According to DFT-PBEsol, c-TiS₂ has a volume of 18.5 Å³/atom. Measurements on TiS2 (C2/m) find a volume of 39.12 Å³/atom (diffraction).

According to DFT-HSE06, Cs₃K₂AgSb₂ (R3̄m) has a volume of 42.6 Å³/atom.

At the DFT-r2SCAN level, CrS (P6₃/mmc) ((0001) biaxial strain, ε = -1.2%) shows a volume of 15.0 Å³/atom. Measurements on unstrained CrS (P63/mmc) find a volume of 14.81 Å³/atom (diffraction).

According to DFT-r2SCAN, TiPdAu₆ (C2/m) ([100] axis strained uniaxially by +1%) has a volume of 16.9 Å³/atom.

At the PET-OMat-S (machine-learned potential) level, Hf2Fe2RhPdAl2 (P-4m2) shows a volume of 14.8 Å³/atom.

According to DFT-PBEsol, BaMg₂LaNi (P4/mmm) has a volume of 28.1 Å³/atom.

At the DFT-PBEsol level, SnGe₂C₃Si₂ (P1) ((001) biaxial strain, ε = +1.2%) shows a volume of 14.5 Å³/atom.

At the PET-OMat-S (machine-learned potential) level, Co₄ZnGa₃ (R3̄m) shows a volume of 11.9 Å³/atom.

According to DFT-PBEsol, FeCoNi14 (Amm2) has a volume of 10.4 Å³/atom.

At the r²SCAN+rVV10 level, Si2H2Cl4 (P21/c) shows a volume of 22.6 Å³/atom.

At the SevenNet-l3i5 (machine-learned potential) level, MoIrNi (P21/m) (-1.5% biaxial strain in the (001) plane) (remark: doubtful: it relaxed to a cell whose proportions differ from the given one's by over 8%) shows a volume of 13.6 Å³/atom.

According to DFT-r2SCAN, Cs₂Ca₂PAs (P4mm) has a volume of 36.1 Å³/atom.

According to DFT-HSE06, Nb₂TaW₆ (C2/m) has a volume of 16.4 Å³/atom.

At the DFT-PBEsol level, In₂Al₃BN₆ (R3) shows a volume of 11.5 Å³/atom.

At the DFT-PBEsol level, TiZr₃S₆Se₂ (R3̄m) shows a volume of 22.3 Å³/atom.

According to PET-OMat-S (machine-learned potential), LuTaSe4 (P2/c) (at 2 GPa) has a volume of 24.0 Å³/atom.